DFT results

tetragonal Co₄Ta₅W (space group P4/mmm), P = 3 GPa; HISS; DOS near EF (about ±0.2 eV): 0.637 states/eV per atom
V6ON5 (space group I4/mmm), on the lattice of Nb6ON5; HSE06; net magnetic moment μ: 0.75 μB/atom
orthorhombic Cl₂HNa (space group Pnnm), uniaxial [010] strain of +3%; vdW-DF-cx (remark: doubtful); directionally averaged hole effective mass (harmonic mean): 1.924 m_0
Pt2Si3 (space group P63/mmc), -0.5% uniaxial strain along [11-20]; OFR2; reflectivity at 589 nm: 46.76 %; refractive index at a wavelength of 589 nm: 2.939; imaginary part of the refractive index at 589 nm: 2.562; refractive index at a wavelength of 193 nm: 2.100; imaginary part of the refractive index at 193 nm: 2.005
Hf2TiMoN2 (space group Amm2); r2SCAN; formation energy: -1.15 eV atom⁻¹
Ti2TlN (space group R3m); MACE-MPA-0 (machine-learned potential) (remark: without LO-TO splitting); highest phonon wavenumber at q = 0 (without LO–TO splitting): 535 1/cm
Sr2Cu2HgO2Se2 (space group I4/mmm); WC; calculated bandgap energy: 0.00 eV
orthorhombic Co₂Fe₃MnNi₄ (space group Pmm2); HSE06; DOS near EF (about ±0.2 eV): 0.363 states/eV per atom; spin polarisation near the Fermi level: -43.43 %; largest atomic spin magnetic moment: 3.840 Bohr magnetons
monoclinic Nb₂O₆Sn (space group C2/c), biaxially strained by +4.5% in the (001) plane, cell otherwise fixed; PBEsol; E(ε) − E(0): 37.72 meV per atom; average in-plane stress (tensile positive): 9.699 GPa
orthorhombic FeMn (space group Cmmm); MEAM (force field); volume per atom: 12.1 Å³ per atom
orthorhombic MoNbS₈W₂ (space group Pmm2), +3.6% shear deformation between [001] and [100]; HSE06+D3(BJ); calculated bandgap energy: 0.00 eV
rhombohedral Cu₆Sn (space group R3̄m), biaxial ε∥ = +2.25%, (101̄0) plane; GFN1-xTB (tight binding); E(ε) − E(0): 3.023 meV per atom; average in-plane stress (tensile positive): 1.565 GPa
double perovskite Ba₂O₆UZn, biaxial ε∥ = +4.5%, (001) plane; HSE06; calculated bandgap energy: 3.54 eV
orthorhombic Ag₂Cs₂HfS₄ (space group C222); PBEsol; volume per atom: 27.8 Å³ per atom
cubic CoIrScSn (space group F4̄3m); r2SCAN; volume per atom: 16.1 Å³ per atom
IrAg6 (space group I4/mmm); PET-OMat-S (machine-learned potential); B0: 108 GPa
BaCaTi2O6 (space group Amm2); PBEsol; directionally averaged hole effective mass (harmonic mean): 1.285 m_0
MnH2 (space group Fm-3m); PBEsol+DMFT; max. long-lived d moment (PM state): 1.962 Bohr magnetons; max. instantaneous d moment: 2.607 Bohr magnetons
trigonal BiGa₆P₂Sb₃ (space group P3m1); SevenNet-0 (machine-learned potential) (remark: without LO-TO splitting); highest phonon wavenumber at q = 0 (without LO–TO splitting): 322 1/cm
monoclinic RbSc₅Te₈ (space group C2/m), uniaxial [100] strain of +1%; r2SCAN; a-axis length: 21.74 Å; lattice parameter b: 4.179 Å; cell length c: 10.32 Å; calculated density: 4.875 g cm⁻³; nearest-neighbor distance averaged over all atoms: 2.966 Å; shortest bond length from Rb to its first coordination sphere: 3.900 Å [observed: RbSc5Te8 (C2/m): a = 21.306, b = 4.139, c = 10.22 Å (on the paper's own axes)]
orthorhombic SSe₂Te₅Zn₈ (space group Pmm2); HSE06; calculated minimum vertical band gap: 1.687 eV
rhombohedral InPSeZn (space group R3m); BLYP; B0: 46 GPa
rhombohedral C₃H₁₂GaN (space group R3m); HSE06+D3; calculated minimum vertical band gap: 7.011 eV
orthorhombic Ag₃Rh₅ (space group Pmm2); r2SCAN; calculated bandgap energy: 0.00 eV